Calculations on FeO in P42/mmc, No. 131 (on the lattice of CuO) with DFT (r2SCAN) (remark: doubtful) yield a total magnetic moment per atom of 2.00 μB/atom. Calculations on Pb3Si3N8 in P-6, No. 174 with DFT-PBE yield a cell volume per atom of 14.2 A^3/atom. Calculations on monoclinic HfO2 in P21/c, No. 14 (-0.75% biaxial strain in the (001) plane) with PET-MAD-S 1.6+D3(BJ) (machine-learned potential) yield an E(ε) − E(0) of 1.784 meV/atom and an average in-plane stress (tensile positive) of -3.270 GPa. Calculations on ZrGeSiO6 in P2, No. 3 with SCAN yield a CBM effective mass of 0.68 m_e. With DFT-PBEsol, we obtain for SiO2 in C2/c (-1.5% uniaxial strain along [010]) a wavenumber of the lowest-lying optical phonon at the Brillouin zone centre (negative if imaginary) of 66.38 cm-1, a ⟨ε∞⟩ of 2.262 and a long-wavelength refractive index n∞ averaged over polarisation directions of 1.504. Measurements on unstrained SiO2 (amorphous) find an electronic permittivity of 2.13 (293 K, square of refractive index). Measurements on unstrained SiO2 (quartz, P3121) find a refractive index of 1.553 (at 589.3 nm, 293 K). Calculations on Cd2SeTe in P3m1, No. 156 (+1.5% biaxial strain in the (0001) plane) with PET-OMat-S (machine-learned potential) yield a wavenumber of the lowest-lying optical phonon at the Brillouin zone centre (negative if imaginary) of 32.66 cm-1. With RPBE, we obtain for α-W2C in P-3m1, No. 164 a N(E) within ~0.2 eV of EF of 0.469 states/eV per atom and a mean magnitude of the group velocity on the Fermi surface of 6.871 10⁵ m/s. With SevenNet-0 (machine-learned potential), we obtain for WHfN in P31m, No. 157 a heat of formation of -0.77 eV atom⁻¹. Calculations on AlB3N2P2 in P3m1, No. 156 (+2.4% biaxial strain in the (0001) plane) with DFT (r2SCAN) yield a N(E) within ~0.2 eV of EF of 0.173 states/eV per atom. With PBE+D3(BJ), we obtain for MoW3S8 in Imm2, No. 44 (+2% biaxial strain in the (010) plane) a cell parameter a of 3.216 Å, a cell parameter along the b axis of 24.07 Å, a lattice parameter c of 5.570 Å, a density of 6.963 g/cm3, a ⟨dNN⟩ of 2.417 Å and a min. Mo–1NN distance of 2.416 Å. With DFT (r2SCAN), we obtain for HfTaV4N6 in P3m1 (-2.4% biaxial strain in the (10-10) plane) a lattice parameter c of 14.28 Å, a density of 9.489 g/cm3, a ⟨dNN⟩ of 2.063 Å, a min. V–1NN distance of 1.969 Å, a maximum first-shell bond length around vanadium of 2.377 Å and a perpendicular strain ε⊥ along the (10-10) normal of 4.690 %. With TPSS, we obtain for Zr2VRu3Si3 in Amm2 (+5.4% shear strain between [100] and [010]) a total magnetic moment per atom of 0.16 μB/atom. With rev-vdW-DF2, we obtain for Mo3WTe8 in Pm, No. 6 (-1.5% biaxial strain in the (001) plane) a N(E) within ~0.4 eV of EF of 0.338 states/eV per atom. With DFT (LDA), we obtain for cuprite Cu2O a Poisson's ratio from the Hill-averaged bulk and shear moduli of 0.485, a vL (polycrystal) of 4.845 km/s, a polycrystalline transverse sound velocity of 0.838 km/s and a θD from elastic constants of 124.0 K. Experiment gives Cu2O (Pn-3m) a Poisson's ratio of 0.454 (single crystal, ultrasonic), a longitudinal speed of sound of 4.5 km/s (single crystal) and a Debye temperature of 188 K. Calculations on AgAu3Pd2 in C2/m, No. 12 (+1% biaxial strain in the (001) plane) with EAM (force field) yield a cell volume per atom of 16.3 A^3/atom. Calculations on FeCaO2 in P4/mmm, No. 123 with HSEsol yield a total magnetic moment per atom of 0.98 μB/atom.